DFT results

1. NNbTa (Cm), (001) in-plane biaxial strain of +0.8%: DFT (PBEsol) maximum distance from Ta to its first-shell neighbors 2.153 Å, relative change in the (001) interplanar spacing -0.734 %
2. ScNbO4 (Cmmm), +1.2% shear strain between [100] and [001]: HSEsol calculated energy gap 3.50 eV; vs experiment: unstrained ScNbO4 (monoclinic wolframite-type, P2/c): band gap = 4.8 eV (powder, UV-vis diffuse reflectance)
3. Co$_{2}$NiRuSi$_{8}$ (Pmmm), sheared by +3.6% between the [010] and [100] axes: r2SCAN meta-GGA density of states N(E) averaged over approximately E$_{F}$ ± 0.4 eV 0.311 states/eV per atom
4. LaPdSn (F$\bar{4}$3m): DFT-LDA min. optical phonon freq. at Γ (imag. as negative) 102.8 cm-1
5. C$_{7}$Ge$_{5}$ (P3m1): MACE-MPA-0 (machine-learned potential) ΔH$_{f}$ 0.78 eV per atom
6. ordered Sn$_{0.25}$Ge$_{0.75}$ (R3m), uniaxial strain ε = +2% along [0001]: DFT (PBE) density of states N(E) averaged over approximately E$_{F}$ ± 0.2 eV 0.090 states/eV per atom, strain energy E$_{s}$ 3.268 meV/atom, uniaxial stress σ (positive in tension) 1.923 GPa
7. Cd$_{2}$Mg (Fd$\bar{3}$m): PET-OMAD-S (machine-learned potential) polycrystalline P-wave velocity 3.401 km/s, transverse acoustic velocity v$_{T}$ in polycrystalline form 1.541 km/s, elastic-constant Debye temperature T$_{D}$ 185.8 K
8. Al$_{3}$As$_{3}$Ga$_{2}$P$_{2}$ (Imm2), (100) in-plane biaxial strain of -2%: GFN1-xTB (tight binding) V/N 21.6 Å³ per atom